PBEsol run on tetragonal Be3Co4B (P4/mmm) finished: density = 6.98 g/cm³, energy above competing phases = 28 meV/atom, states at Fermi level = 0.68 per eV per atom
r2SCAN run on hexagonal GaNbTi (P63/mmc) finished: density = 7.17 g/cm³, energy above competing phases = -35 meV/atom, cohesive energy = 5.12 eV/atom, states at Fermi level = 0.40 per eV per atom
r2SCAN+U run on orthorhombic FeMnO3 (Ibca) finished: free path beyond which half of the heat is carried at 300 K by the Boltzmann equation in r2SCAN+U = 81.7 nm, share of the heat-carrying phonons' scattering that is by four-phonon collisions at 300 K by the Boltzmann equation in r2SCAN+U = 3.5 %, rise in the lattice thermal conductivity in r2SCAN+U at 300 K with one isotope of each element = 0.07 %
r2SCAN run on tetragonal Ga2Ta3(111) slab (P4/mbm) finished: work function = 4.39 eV
r2SCAN+rVV10 run on monoclinic CdAg3I3 (C2/m) finished: magnetic moment = 0.00 μB per atom
r2SCAN+rVV10, for the best-conducting or the mean polarisation run on rhombohedral In3S (R-3m) finished: energy of the lowest plasmon for the best-conducting or the mean polarisation = 12.94 eV
full matrix elements in PBEsol, on HSE06's bands run on Al5As3Se3 (Cm), carriers: holes finished: hole mobility from full matrix elements = 9 cm²/(V s)
r2SCAN+rVV10 run on MnP-type PdGe (Pnma) finished: volume = 15.9 Å³ per atom; vs experimental value: volume 15.75 Å³/atom (diffraction)
HSE06 run on orthorhombic CdGeAsP (I212121) finished: lattice thermal conductivity along a at 300 K by the Boltzmann equation in HSE06 = 9.39 W/(m K), lattice thermal conductivity along b at 300 K by the Boltzmann equation in HSE06 = 9.72 W/(m K), lattice thermal conductivity along c at 300 K by the Boltzmann equation in HSE06 = 8.78 W/(m K), free path beyond which half of the heat is carried at 300 K by the Boltzmann equation in HSE06 = 287.1 nm, mean lattice thermal conductivity with one isotope of each element at 300 K by the Boltzmann equation in HSE06 = 9.48 W/(m K), share of the heat-carrying phonons' scattering that is by four-phonon collisions at 300 K by the Boltzmann equation in HSE06 = 10.9 %
r2SCAN run on orthorhombic GaNiSc2Si5 (Amm2) finished: spread of the superconducting gap over the Fermi surface in r2SCAN, with any correction for spin-orbit coupling = 70 %, London penetration depth without defects = 55 nm, coherence length without defects in r2SCAN, with any correction for spin-orbit coupling = 263 nm, product of λ and the phonons' mean square energy in r2SCAN, with any correction for spin-orbit coupling = 346 meV², logarithmic mean energy of the phonons that couple in r2SCAN, with any correction for spin-orbit coupling = 21.3 meV
r2SCAN run on rhombohedral ULu6O12 finished: lattice thermal conductivity along a at 300 K by the Boltzmann equation in r2SCAN = 4.58 W/(m K), lattice thermal conductivity along b at 300 K by the Boltzmann equation in r2SCAN = 4.58 W/(m K), lattice thermal conductivity along c at 300 K by the Boltzmann equation in r2SCAN = 6.28 W/(m K), free path beyond which half of the heat is carried at 300 K by the Boltzmann equation in r2SCAN = 70.6 nm, share of the heat-carrying phonons' scattering that is by four-phonon collisions at 300 K by the Boltzmann equation in r2SCAN = 15.9 %, lattice thermal conductivity in its best direction at 300 K by the Boltzmann equation in r2SCAN = 6.28 W/(m K)
r2SCAN run on orthorhombic HgAg2GeO4(011) slab (Fmm2) finished: surface energy = 0.63 J/m²